Crystal	Symmetry	Case	Theory	Volume [A^3/atom]	experimental value
TiTa2Mo	#216	-	rSCAN	16.9	-
W4AlGe	#97	-	DFT-r2SCAN	15.2	-
MgNi2AsP	#42	-	DFT-r2SCAN	14.2	-
α-ZnP2	-	uniaxial strain ε = -2.25% along [001]	DFT-r2SCAN	19.5	unstrained ZnP2 (P41212): volume 19.99 Å³/atom (diffraction)
γ-TiCu	P4/nmm	+3% biaxial strain in the (110) plane	EAM (force field)	15.4	unstrained TiCu (P4/nmm): volume 14.22 Å³/atom (diffraction)
Mg3PtZn2	#123	-	DFT-HSE06	17.1	-
Zr2N2Te	#194	under biaxial strain of -1% in the (0001) plane	DFT-PBEsol	16.1	-
ZnRh2In	Fm-3m	-	r2SCAN+SOC	14.9	-